Calculated properties

1. Hf1 N2 O1 Zr1 [Cm, No. 8], +4.5% biaxial strain in (010), no Poisson relaxation: PBEsol CBM effective mass 1.92 m_e
2. Mo2Se3Te [P3m1], +1.5% uniaxial strain along [0001], other dimensions held: PBE+D3(BJ) (remark: doubtful) total (electronic + ionic) dielectric constant 15.9
3. monoclinic HfO2 [P21/c]: HSE06@PBE computed band-gap energy 5.86 eV; vs experiment: band gap 5.7 eV (monoclinic)
4. trirutile-type Li2TiF6: r²SCAN total (electronic + ionic) dielectric constant 8.4
5. Ag2 F5 Li1 Na2 [Imm2, No. 44], pressure: 3 GPa: PBE maximum distance from F to its first-shell neighbors 2.457 angstrom, relative change in volume ΔV/V0 -5.179 %
6. Nb1 Zn2 [Fd-3m, No. 227]: MACE-MPA-0 (machine-learned potential) (remark: without LO-TO splitting) maximum zone-center phonon frequency (no LO-TO splitting) 296 cm⁻¹
7. As4 O1 Se1 [Pc, No. 7], pressure: 1 GPa: rev-vdW-DF2 average DOS within approximately ±0.4 eV of the Fermi level 0.332 states/eV per atom
8. O8 Pb1 Si1 Sn2 [I-4m2, No. 119]: PBEsol (remark: doubtful: the gap is so narrow that the bands may be inverted) CBM effective mass 0.13 m_e
9. Ag1 Ga1 O1 Te1 [R3m, No. 160], pressure: 2 GPa: rSCAN computed band-gap energy 0.00 eV
10. Al2 In4 P3 Sb3 [Cm, No. 8], [100] axis strained uniaxially by +3.6%: PET-OMat-S (machine-learned potential) volume per atom 29.4 Å³ per atom
11. ordered LiTa0.5Nb0.5O3 [P4/m, No. 83]: LDA computed Eg^dir 2.307 eV
12. ScFeGe [P-62m], no spin: PBE (remark: doubtful) ΔE relative to the FM-initialized calculation 82.92 meV per Fe atom
13. Ca3 Cl3 P1 [Pm-3m, No. 221]: PBE+D3 direction-averaged hole mass mh (harmonic mean) 0.436 m_e
14. Au1 Hf3 Zn2 [P-3m1, No. 164]: PBEsol crystallographic density Dx 13.23 g/cc, average nearest-neighbor distance ⟨dNN⟩ 2.839 angstrom, lattice parameter a 4.671 angstrom, unit-cell edge length c 5.733 angstrom, average Hf-site bond length (14 nearest neighbors) 3.052 angstrom
15. Al1 Bi1 O4 [I-4, No. 82]: PBEsol crystallographic density Dx 4.257 g/cc, average nearest-neighbor distance ⟨dNN⟩ 1.804 angstrom, lattice parameter a 5.528 angstrom, unit-cell edge length c 7.658 angstrom, average Bi-site bond length (4 nearest neighbors) 2.001 angstrom
16. Nd1 Ni2 P4 [Fddd, No. 70]: PBE volume per atom 16.4 Å³ per atom
17. ordered Sn0.5Ge0.5Se2 [Cmmm, No. 65]: LAK volume per atom 27.1 Å³ per atom
18. Cs2 Hg1 Te2 [Pbam, No. 55]: PBEsol formation energy from the elements -0.75 eV atom⁻¹
19. Al7P2As5 [R3m]: PET-MAD-S 1.6 (machine-learned potential) (remark: without LO-TO splitting) maximum zone-center phonon frequency (no LO-TO splitting) 448 cm⁻¹
20. Fe11 K1 O17 [R3m, No. 160]: r²SCAN largest local magnetic moment (spin contribution) 4.090 μB
21. ordered Mg0.5Zn0.5O [Pmn2_1, No. 31], [010] axis strained uniaxially by +2%: PBE volume per atom 12.9 Å³ per atom
22. N8 Si3 Ti3 [R3, No. 146]: PBEsol direction-averaged hole mass mh (harmonic mean) 1.600 m_e
23. antifluorite Li2O, (110) plane strained biaxially by +2.4%: PET-MAD-S 1.6 (machine-learned potential) (remark: without LO-TO splitting) maximum zone-center phonon frequency (no LO-TO splitting) 555 cm⁻¹; vs experiment: unstrained Li2O (antifluorite, Fm-3m): highest zone-centre phonon 520 cm⁻¹ (powder, Raman spectroscopy)
24. K1 O1 S1 V1 [Pmm2, No. 25]: SevenNet-0 (machine-learned potential) (remark: doubtful: it relaxed to a cell whose proportions differ from the given one's by over 8%; without LO-TO splitting) maximum zone-center phonon frequency (no LO-TO splitting) 473 cm⁻¹